Calculated properties

orthorhombic CaBr2 was studied in PBE+D3(BJ), where its hole mass (harmonic mean over directions) equals 0.924 m_e.
ordered Ge0.5Si0.5O2 in C2 (at p = 12 GPa) was studied in PBE+D3(BJ) (remark: doubtful), where its hole mass (harmonic mean over directions) equals 3.072 m_e.
Within rSCAN, ordered In0.4Ga0.2Al0.4Sb in Cm (biaxial ε_∥ = -4.5%, (001) plane) is found to have a hole mass (harmonic mean over directions) of 0.133 m_e, an energy relative to the unstrained cell of 38.82 meV/atom and a mean in-plane stress, positive in tension of -4.535 GPa.
Within DFT (PBEsol), SnZrO4 in C2 (remark: doubtful) is found to have a hole mass (harmonic mean over directions) of 3.288 m_e.
Ga3AsP2O12 in C2 (+1.6% biaxial strain in the (001) plane) was studied in DFT (r2SCAN) (remark: doubtful), where its hole mass (harmonic mean over directions) equals 3.872 m_e.
Within LDA (VWN), ScTaO4 in P-4m2 is found to have a hole mass (harmonic mean over directions) of 1.214 m_e.
LiCH3O3 in Pna21 (-1.5% biaxial strain in the (001) plane) was studied in optB88-vdW (remark: doubtful), where its hole mass (harmonic mean over directions) equals 4.886 m_e.
Within DFT (PBE), InSc2N3 in P-3m1 is found to have a hole mass (harmonic mean over directions) of 0.411 m_e.
Within DFT (PBE), hexagonal BaTiO3 in P63/mmc (-1% uniaxial strain along [0001]) is found to have a hole mass (harmonic mean over directions) of 2.252 m_e, an energy relative to the unstrained cell of 1.072 meV/atom and a uniaxial stress, positive in tension of -2.598 GPa.
Within DFT (PBEsol), PbHfSr2O6 in Pmm2 is found to have a hole mass (harmonic mean over directions) of 1.378 m_e.
ordered Ga0.4Al0.6P0.6As0.4 in R3m (biaxial ε_∥ = -1.5%, (0001) plane) was studied in DFT (PBE), where its hole mass (harmonic mean over directions) equals 0.242 m_e, its energy relative to the unstrained cell equals 5.500 meV/atom and its mean in-plane stress, positive in tension equals -2.680 GPa.
Within GFN1-xTB (tight binding), GeSi6 in R3m is found to have a hole mass (harmonic mean over directions) of 0.289 m_e.
Within DFT (PBEsol), HfZrSi2O8 in Immm is found to have a hole mass (harmonic mean over directions) of 1.670 m_e.
Within GFN1-xTB (tight binding), ordered WS1.25Se0.75 in Cm (under uniaxial strain of +0.5% in the [001] direction) (remark: doubtful) is found to have a hole mass (harmonic mean over directions) of 1.268 m_e.
GaLu4LiS8 in F-43m was studied in optB88-vdW (remark: doubtful: the gap is so narrow that the bands may be inverted), where its hole mass (harmonic mean over directions) equals 0.443 m_e.
Within DFT (PBEsol), ordered BaZr0.5Ti0.5O3 in Fm-3m (remark: doubtful) is found to have a hole mass (harmonic mean over directions) of 1.139 m_e.
InScO3 in R32 was studied in DFT (LDA) (remark: doubtful), where its hole mass (harmonic mean over directions) equals 1.484 m_e.
Within DFT (PBE), ordered Ga0.5Al0.5P in P3m1 (under uniaxial strain of +0.8% in the [0001] direction) is found to have a hole mass (harmonic mean over directions) of 0.310 m_e.
Within rev-vdW-DF2, ordered MoS0.5Se1.5 in Imm2 ((010) biaxial strain, ε_∥ = +2%, ε_⊥ = 0) is found to have a hole mass (harmonic mean over directions) of 0.847 m_e, an energy relative to the unstrained cell of 10.49 meV/atom and a mean in-plane stress, positive in tension of 4.251 GPa.
Within GLLB-SC, Pb4SSe3 in Pmm2 (remark: doubtful) is found to have a hole mass (harmonic mean over directions) of 0.158 m_e.
Within DFT (PBE), PbCu2O2 in C2/c (biaxial ε_∥ = -2.25%, (001) plane) (remark: doubtful) is found to have a hole mass (harmonic mean over directions) of 1.521 m_e.
Within PBE+D3(BJ), ordered In0.25Ga0.75Se0.75S0.25 in P3m1 (biaxial ε_∥ = +1.5%, (0001) plane) is found to have a hole mass (harmonic mean over directions) of 0.188 m_e, an energy relative to the unstrained cell of 3.279 meV/atom and a mean in-plane stress, positive in tension of 1.458 GPa.
ordered W0.5Mo0.5O3 in P2_1/m (biaxial ε_∥ = +2%, (001) plane) was studied in r²SCAN+rVV10, where its hole mass (harmonic mean over directions) equals 1.772 m_e, its energy relative to the unstrained cell equals 8.434 meV/atom and its mean in-plane stress, positive in tension equals 5.252 GPa.
ordered W0.5Mo0.5S1.5Te0.5 in P3m1 was studied in DFT (LDA), where its hole mass (harmonic mean over directions) equals 0.828 m_e.
Within TPSS, RbOH in Cmcm (strained +3% in shear between [010] and [001]) (remark: doubtful: it relaxed to a cell whose proportions differ from the given one's by over 8%) is found to have a hole mass (harmonic mean over directions) of 2.176 m_e, an energy relative to the unstrained cell of 0.106 meV/atom and a shear stress of 0.055 GPa.
Within DFT (PBEsol), ordered Mg0.5Zn0.5Sn2O5 in Amm2 (biaxial ε_∥ = +2%, (001) plane) (remark: doubtful) is found to have a hole mass (harmonic mean over directions) of 1.670 m_e.
Sr2TiN2F2 in I4/mmm (at 10 GPa) was studied in DFT (LDA) (remark: doubtful: the gap is so narrow that the bands may be inverted), where its hole mass (harmonic mean over directions) equals 0.826 m_e.
ordered W0.75Mo0.25O3 in Cm (under uniaxial strain of +1.2% in the [100] direction) was studied in DFT (PBEsol) (remark: doubtful), where its hole mass (harmonic mean over directions) equals 1.765 m_e.
Within DFT (PBEsol), ScCsCl4 in P4_2/nmc (biaxial ε_∥ = +1%, (001) plane) is found to have a hole mass (harmonic mean over directions) of 2.072 m_e.
Within WC, CaMg2Bi2 in P-3m1 (+1% biaxial strain in the (0001) plane) is found to have a hole mass (harmonic mean over directions) of 0.079 m_e, an energy relative to the unstrained cell of 1.274 meV/atom and a mean in-plane stress, positive in tension of 0.828 GPa. Measurements on unstrained CaMg2Bi2 (P-3m1) find a hole mass of 0.46 m_e (single crystal, density-of-states mass from room-temperature Seebeck and Hall data).
ordered Ga0.2Al0.8P0.2As0.8 in R3m was studied in BLYP, where its hole mass (harmonic mean over directions) equals 0.218 m_e.
Within DFT (PBEsol), TiBaS3 in P3m1 is found to have a hole mass (harmonic mean over directions) of 0.928 m_e.